DFT results

When ThCr2Si2-type SrPd$_{2}$Sb$_{2}$(103) surface is calculated with r2SCAN, the surface energy per unit area is 0.53 J/m^2. We ran r2SCAN on Hf2Zn3 (I4/mmm) and found that its shear elastic modulus is 49 GPa and its E is 128 GPa. When ScNiB4 (Pbam) is calculated with r2SCAN, the mean atomic volume is 8.7 Å3/atom. Measurements on it find a volume of 8.84 Å³/atom (diffraction). When K4GeSe4 (Pnma) is calculated with r2SCAN, the ε$_{inf}$ is 3.53.